Computed values

GeLa2MgO6 (R-3) was studied in hybrid DFT (HSE06), where its a equals 5.514 angstrom, its c lattice constant equals 13.29 angstrom, its mass density equals 6.701 g/cm3 and its mean nearest-neighbour (NN) spacing equals 2.013 angstrom.
Within DFT (r2SCAN), Cd3S2SnTe2 (P3m1) (at p = 6 GPa) is found to have an a of 4.139 angstrom, a c lattice constant of 15.22 angstrom, a mass density of 5.701 g/cm3 and a mean nearest-neighbour (NN) spacing of 2.596 angstrom.
ordered Zr0.5Ti1.5N (Amm2) was studied in DFT (r2SCAN), where its a equals 3.098 angstrom, its lattice constant b equals 6.997 angstrom, its c lattice constant equals 7.328 angstrom, its mass density equals 5.496 g/cm3 and its mean nearest-neighbour (NN) spacing equals 2.108 angstrom.
Pb3S4Sn (R-3m) was studied in DFT (r2SCAN), where its a equals 4.196 angstrom, its c lattice constant equals 41.13 angstrom, its mass density equals 6.899 g/cm3, its mean nearest-neighbour (NN) spacing equals 2.958 angstrom, its shortest Pb–X distance (X in the first shell) equals 2.980 angstrom and its longest Pb bond length in the first coordination shell equals 2.987 angstrom.
Cu3SbS4 (P-43m) was studied in DFT (r2SCAN), where its a equals 5.372 angstrom, its mass density equals 4.720 g/cm3 and its mean nearest-neighbour (NN) spacing equals 2.307 angstrom. When Cu3SbS4 (famatinite, I-42m) is measured, the density is 4.687 g/cm³ (299 K, X-ray density).
AuCuO4Sc2 (P-6m2) (at p = 4 GPa) was studied in hybrid DFT (HSE06), where its a equals 3.198 angstrom, its c lattice constant equals 11.70 angstrom, its mass density equals 6.643 g/cm3, its mean nearest-neighbour (NN) spacing equals 1.966 angstrom and its mean distance between the scandium site and the 6 closest atoms equals 2.100 angstrom.
Within DFT (r2SCAN), Cd2Mg2SSe5Zn2 (C2) is found to have an a of 5.851 angstrom, a lattice constant b of 17.70 angstrom, a c lattice constant of 5.850 angstrom, a mass density of 4.556 g/cm3, a mean nearest-neighbour (NN) spacing of 2.492 angstrom and an angle β between the conventional lattice vectors a and c of 90.10 deg.
IrO6RhSr (P312) was studied in DFT (PBEsol), where its a equals 5.234 angstrom, its c lattice constant equals 5.159 angstrom, its mass density equals 6.495 g/cm3 and its mean nearest-neighbour (NN) spacing equals 1.996 angstrom.
Within rev-vdW-DF2, N (C2/c) is found to have an a of 6.263 angstrom, a lattice constant b of 4.080 angstrom, a c lattice constant of 6.991 angstrom, a mass density of 1.101 g/cm3, a mean nearest-neighbour (NN) spacing of 1.109 angstrom and an angle β between the conventional lattice vectors a and c of 108.8 deg. Experiment gives N2 (cubic, Pa-3) a density of 1.03 g/cm³.
La2Mg (P4/mmm) was studied in DFT (r2SCAN), where its a equals 3.895 angstrom, its c lattice constant equals 13.28 angstrom, its mass density equals 4.983 g/cm3, its mean nearest-neighbour (NN) spacing equals 3.482 angstrom and its La–neighbour distance averaged over the 12 closest atoms equals 3.691 angstrom.
CaZnSi2N4 (I-4) was studied in DFT (r2SCAN), where its a equals 4.859 angstrom, its c lattice constant equals 7.618 angstrom, its mass density equals 4.018 g/cm3 and its mean nearest-neighbour (NN) spacing equals 1.865 angstrom.
SnCSi (Imm2) (-1.2% biaxial strain in the (001) plane) was studied in DFT (r2SCAN), where its a equals 3.482 angstrom, its lattice constant b equals 3.648 angstrom, its c lattice constant equals 15.97 angstrom, its mass density equals 5.199 g/cm3, its mean nearest-neighbour (NN) spacing equals 2.139 angstrom and its shortest C–X distance (X in the first shell) equals 1.999 angstrom.
Al2B2GaSb5 (R3m) (uniaxially strained by -1% along [0001]) was studied in DFT (r2SCAN), where its a equals 4.111 angstrom, its c lattice constant equals 50.36 angstrom, its mass density equals 5.098 g/cm3, its mean nearest-neighbour (NN) spacing equals 2.443 angstrom, its shortest Ga–X distance (X in the first shell) equals 2.567 angstrom and its longest Ga bond length in the first coordination shell equals 2.606 angstrom.
Sc2CF2 (R-3m) was studied in r2SCAN+D3(BJ), where its a equals 3.257 angstrom, its c lattice constant equals 21.16 angstrom, its mass density equals 3.586 g/cm3, its mean nearest-neighbour (NN) spacing equals 2.206 angstrom and its Sc–neighbour distance averaged over the 6 closest atoms equals 2.228 angstrom.
Ag2SeTe2 (C2/m) was studied in DFT (PBEsol), where its a equals 7.213 angstrom, its lattice constant b equals 4.081 angstrom, its c lattice constant equals 8.909 angstrom, its mass density equals 7.240 g/cm3, its mean nearest-neighbour (NN) spacing equals 2.753 angstrom and its angle β between the conventional lattice vectors a and c equals 105.9 deg.
Within hybrid DFT (HSE06), scandium niobate (ScNbO4) (Cmc21) (+2.4% (001) biaxial strain) is found to have an a of 3.764 angstrom, a lattice constant b of 16.26 angstrom, a c lattice constant of 5.135 angstrom, a mass density of 4.266 g/cm3, a mean nearest-neighbour (NN) spacing of 1.930 angstrom and a longest O bond length in the first coordination shell of 2.294 angstrom.
Within DFT (r2SCAN), Au3In (Pmmn) (remark: doubtful: the k-mesh, or the interpolation on it, may be too coarse) is found to have an a of 4.693 angstrom and a c lattice constant of 5.211 angstrom. When it is measured, a = 4.746, b = 5.864, c = 5.168 Å (X-ray diffraction, on the paper's own axes).
YCu (Pm-3m) was studied in DFT (r2SCAN), where its a equals 3.464 angstrom, its mass density equals 6.091 g/cm3, its mean nearest-neighbour (NN) spacing equals 3.000 angstrom and its Y–neighbour distance averaged over the 8 closest atoms equals 3.000 angstrom. In experiments on it, a = 3.476 Å.
Within DFT (r2SCAN), B6NbSc2 (P6/mmm) is found to have an a of 5.397 angstrom, a c lattice constant of 3.441 angstrom, a mass density of 4.737 g/cm3 and a mean nearest-neighbour (NN) spacing of 2.020 angstrom.
Cl4K2O2Os (I4/mmm) was studied in hybrid DFT (HSE06), where its a equals 7.130 angstrom, its c lattice constant equals 8.846 angstrom, its mass density equals 3.266 g/cm3, its mean nearest-neighbour (NN) spacing equals 2.382 angstrom and its average nearest-neighbor distance for chlorine atoms equals 2.392 angstrom. As measured, it has a = 6.991, c = 8.752 Å (diffraction) and a density of 3.42 g/cm³.
Within r2SCAN+rVV10, boron nitride (BN) (Fmm2) (-1% (010) biaxial strain) is found to have an a of 2.479 angstrom, a lattice constant b of 6.524 angstrom, a c lattice constant of 4.286 angstrom, a mass density of 2.378 g/cm3, a mean nearest-neighbour (NN) spacing of 1.430 angstrom and a shortest B–X distance (X in the first shell) of 1.430 angstrom. When unstrained BN (cubic (β), F-43m) is measured, the density is 3480 kg/m³.
Na2BeGeSe3S (P1) (-0.75% biaxial strain in the (001) plane) was studied in DFT (r2SCAN), where its a equals 6.269 angstrom, its lattice constant b equals 6.254 angstrom, its c lattice constant equals 6.436 angstrom, its mass density equals 3.575 g/cm3, its mean nearest-neighbour (NN) spacing equals 2.334 angstrom and its shortest Na–X distance (X in the first shell) equals 2.749 angstrom.
Ba4BrHN2 (R-3m) was studied in DFT (r2SCAN), where its a equals 4.076 angstrom, its c lattice constant equals 44.45 angstrom, its mass density equals 5.127 g/cm3, its mean nearest-neighbour (NN) spacing equals 2.895 angstrom, its shortest Br–X distance (X in the first shell) equals 3.448 angstrom and its longest Br bond length in the first coordination shell equals 3.448 angstrom.
Within DFT (r2SCAN), YRu2RhB2 (Cmmm) is found to have an a of 5.541 angstrom, a lattice constant b of 9.390 angstrom, a c lattice constant of 3.011 angstrom, a mass density of 8.807 g/cm3 and a mean nearest-neighbour (NN) spacing of 2.317 angstrom.
BaCaBeSb2 (Cmc21) (-1.6% biaxial strain in the (100) plane) was studied in DFT (r2SCAN), where its a equals 4.607 angstrom, its lattice constant b equals 17.69 angstrom, its c lattice constant equals 7.241 angstrom, its mass density equals 4.839 g/cm3, its mean nearest-neighbour (NN) spacing equals 2.896 angstrom and its shortest Sb–X distance (X in the first shell) equals 2.652 angstrom.
Within DFT (r2SCAN), Al3Pt5 (Cmmm) is found to have an a of 7.400 angstrom, a lattice constant b of 7.953 angstrom, a c lattice constant of 3.956 angstrom, a mass density of 15.07 g/cm3 and a mean nearest-neighbour (NN) spacing of 2.603 angstrom. Experiment gives Al3Pt5 (Pbam) a density of 15.342 g/cm³ (X-ray).
nitrogen dioxide (NO2) (P-1) (at p = 2 GPa) was studied in HSE06+D3, where its a equals 3.874 angstrom, its lattice constant b equals 3.830 angstrom, its c lattice constant equals 5.005 angstrom, its mass density equals 2.162 g/cm3, its mean nearest-neighbour (NN) spacing equals 1.188 angstrom and its shortest O–X distance (X in the first shell) equals 1.187 angstrom. Measurements on NO2 (solid, Im-3) at ambient pressure find a density of 1.979 g/cm³ (78 K).
Within hybrid DFT (HSE06), Ca2Ti2SnSiO10 (C2) (+0.75% biaxial strain in the (010) plane) is found to have an a of 6.837 angstrom, a lattice constant b of 8.849 angstrom, a c lattice constant of 7.299 angstrom, a mass density of 3.996 g/cm3, a mean nearest-neighbour (NN) spacing of 1.871 angstrom and a shortest Sn–X distance (X in the first shell) of 1.914 angstrom.
Within DFT (r2SCAN), AgAu3Mg2Y2 (I4mm) is found to have an a of 4.868 angstrom, a c lattice constant of 13.87 angstrom, a mass density of 9.350 g/cm3 and a mean nearest-neighbour (NN) spacing of 2.926 angstrom.
wurtzite cadmium selenide (P63mc) (uniaxially strained by -1.5% along [11-20]) was studied in DFT (r2SCAN), where its a equals 4.351 angstrom, its c lattice constant equals 7.109 angstrom, its mass density equals 5.517 g/cm3, its mean nearest-neighbour (NN) spacing equals 2.652 angstrom, its shortest Cd–X distance (X in the first shell) equals 2.652 angstrom and its longest Cd bond length in the first coordination shell equals 2.660 angstrom. In experiments on unstrained CdSe (P63mc), the density is 5.74 g/cm³ (300 K). In experiments on unstrained CdSe (wurtzite, P63mc), a = 4.3, c = 7.002 Å.
Zr2Ti2GeSi (P4mm) was studied in DFT (r2SCAN), where its a equals 3.812 angstrom, its c lattice constant equals 7.378 angstrom, its mass density equals 5.867 g/cm3 and its mean nearest-neighbour (NN) spacing equals 2.720 angstrom.
Within DFT (r2SCAN), Co5Cu (P-62m) is found to have an a of 4.297 angstrom, a c lattice constant of 4.044 angstrom, a mass density of 9.201 g/cm3 and a mean nearest-neighbour (NN) spacing of 2.474 angstrom.